{"formula": "GaBi", "sg": "I4/m, no. 87", "xc": "PET-OMat-S (machine-learned potential)", "volume per atom [Å³/atom]": 27.2}
{"formula": "La₂Al", "sg": "Pnma, no. 62", "xc": "GGA-PBEsol", "volume per atom [Å³/atom]": 29.1}
{"formula": "WO₂F₂", "sg": "Cmcm, no. 63", "xc": "r²SCAN+rVV10", "volume per atom [Å³/atom]": 12.3}
{"formula": "LuOH", "sg": "R3̄m, no. 166", "xc": "MACE-MPA-0 (machine-learned potential)", "volume per atom [Å³/atom]": 11.4}
{"formula": "rock-salt NbC", "sg": "Fm3̄m, no. 225", "xc": "SCAN", "volume per atom [Å³/atom]": 11.2, "experimental value": "volume 11.16 Å³/atom (diffraction)"}
{"formula": "Mg4Sn3", "sg": "Immm", "case": "at 1.5 GPa", "xc": "GGA-PBEsol", "volume per atom [Å³/atom]": 22.4}
{"formula": "kesterite Cu₂ZnGeTe₄", "case": "at 3 GPa", "xc": "r²SCAN", "volume per atom [Å³/atom]": 25.9}
{"formula": "A15 Mo3Pt", "sg": "Pm-3n", "case": "at 20 GPa", "xc": "EAM (force field)", "volume per atom [Å³/atom]": 15.0, "experimental value": "Mo3Pt (Pm-3n) at ambient pressure: volume 15.50 Å³/atom (diffraction)"}
{"formula": "TaPt6Ni2", "sg": "C2/m", "xc": "r²SCAN", "volume per atom [Å³/atom]": 14.5}
{"formula": "Pd₂Sn₃", "sg": "P3̄m1, no. 164", "xc": "BEEF-vdW", "volume per atom [Å³/atom]": 22.7}
{"formula": "Pd₄Ag₂MgZn", "sg": "P4/mmm, no. 123", "xc": "optB86b-vdW", "volume per atom [Å³/atom]": 15.3}
{"formula": "C6H8N2O2", "sg": "P21/c", "case": "-1% biaxial strain in the (010) plane", "xc": "r²SCAN+D3(BJ)", "volume per atom [Å³/atom]": 8.3, "experimental value": "unstrained C6H8N2O2 (P21/c): volume 9.13 Å³/atom (100 K, diffraction)"}
{"formula": "MgLa₂TaO₆", "sg": "R3̄, no. 148", "case": "-1% biaxial strain in the (11-20) plane", "xc": "GGA-PBEsol", "volume per atom [Å³/atom]": 12.4}
{"formula": "Rb₂InBiCl₆", "sg": "R3, no. 146", "xc": "MACE-MPA-0 (machine-learned potential)", "volume per atom [Å³/atom]": 37.4}
{"formula": "SrSc₂HfO₆", "sg": "P4/mmm, no. 123", "xc": "r²SCAN", "volume per atom [Å³/atom]": 12.5}
{"formula": "SrNiMnGe₂", "sg": "I4̄m2, no. 119", "xc": "GGA-PBEsol", "volume per atom [Å³/atom]": 17.9}
{"formula": "C₁₈H₁₂F₄", "sg": "P1̄, no. 2", "case": "+1% uniaxial strain along [010]", "xc": "rVV10", "remark": "doubtful: the cell isn't fully relaxed", "volume per atom [Å³/atom]": 9.9, "experimental value": "unstrained C18H12F4 (P-1): volume 10.41 Å³/atom (183 K, diffraction)"}
{"formula": "IrRhIn₄", "sg": "P4/mmm, no. 123", "xc": "GGA-PBEsol", "volume per atom [Å³/atom]": 20.9}
{"formula": "AgAu3Hg4S4", "sg": "P-1", "xc": "HSE", "volume per atom [Å³/atom]": 26.1}
{"formula": "Rh₅Pt", "sg": "P6̄2m, no. 189", "xc": "GGA-PBEsol", "volume per atom [Å³/atom]": 13.8}
{"formula": "SbAl₄PAs₄", "sg": "R3m, no. 160", "xc": "SCAN", "volume per atom [Å³/atom]": 24.1}
{"formula": "BiS₂", "sg": "C2/m, no. 12", "case": "at 2 GPa", "xc": "PET-OMat-S (machine-learned potential)", "volume per atom [Å³/atom]": 23.4}
{"formula": "UIr₂Ge₂", "sg": "I4/mmm, no. 139", "case": "+3% biaxial strain in the (001) plane", "xc": "HSE", "remark": "not the ground state", "volume per atom [Å³/atom]": 18.3}
{"formula": "TiIr₂Al₅", "sg": "I4/mmm, no. 139", "xc": "vdW-DF-cx", "volume per atom [Å³/atom]": 14.9}
{"formula": "HfTa₃W₄", "sg": "P4/mmm, no. 123", "xc": "r²SCAN", "volume per atom [Å³/atom]": 17.2}
{"formula": "FeIrPdMn", "sg": "I4̄m2, no. 119", "xc": "GGA-PBEsol", "volume per atom [Å³/atom]": 13.2}
{"formula": "Y3ScO6", "sg": "R-3", "xc": "HSE", "volume per atom [Å³/atom]": 14.0}
{"formula": "ZrTa2NiSi4", "sg": "Pmm2", "case": "at 3 GPa", "xc": "HSE", "volume per atom [Å³/atom]": 14.9}
{"formula": "Mg₅HgS₄Se₂", "sg": "P3m1, no. 156", "case": "-1.5% biaxial strain in the (11-20) plane", "xc": "HSE", "volume per atom [Å³/atom]": 24.0}
{"formula": "Sc₂TiAs₃", "sg": "P3̄m1, no. 164", "xc": "GGA-PBEsol", "volume per atom [Å³/atom]": 18.7}
{"formula": "ZrIrSi", "sg": "Pnma, no. 62", "xc": "r²SCAN", "volume per atom [Å³/atom]": 16.0}
{"formula": "Hf₂MoPt", "sg": "P4/mmm, no. 123", "xc": "LDA", "volume per atom [Å³/atom]": 17.2}